Calculated properties

compound	space group	case	method	result	measured
rhombohedral double perovskite Ba2BiTaO6	-	(0001) biaxial strain, ε_∥ = +1.6%, ε_⊥ = 0	r²SCAN	calculated band-gap energy 2.96 eV	Ba2BiTaO6 (R-3): band gap = 3.2 eV (film, 40 nm, optical absorption)
magnesium plumbide (Mg2Pb)	Fm-3m, No. 225	under 3 GPa	r²SCAN	unit-cell parameter a 6.682 angstrom; volumetric mass density 5.695 g/cm^3; mean nearest-neighbour distance 2.893 angstrom; d_min(Pb–first shell) 2.893 angstrom; first-shell Pb bond distance (max.) 2.893 angstrom; dilatation ΔV/V -5.975 %	Mg2Pb (antifluorite, Fm-3m) at ambient pressure: a = 6.85 Å, density = 5.1 g/cm³
TaNb2WC4 (tantalum niobium tungsten carbide)	Pmm2, No. 25	-	GGA-PBEsol	unit-cell parameter a 2.852 angstrom; length of lattice vector b 2.987 angstrom; c-axis lattice parameter 10.39 angstrom; volumetric mass density 11.23 g/cm^3; mean nearest-neighbour distance 2.227 angstrom	-
GaAlAsSb	Pmm2	-	MACE-MPA-0 (machine-learned potential)	volume 26.5 Å³ per atom	-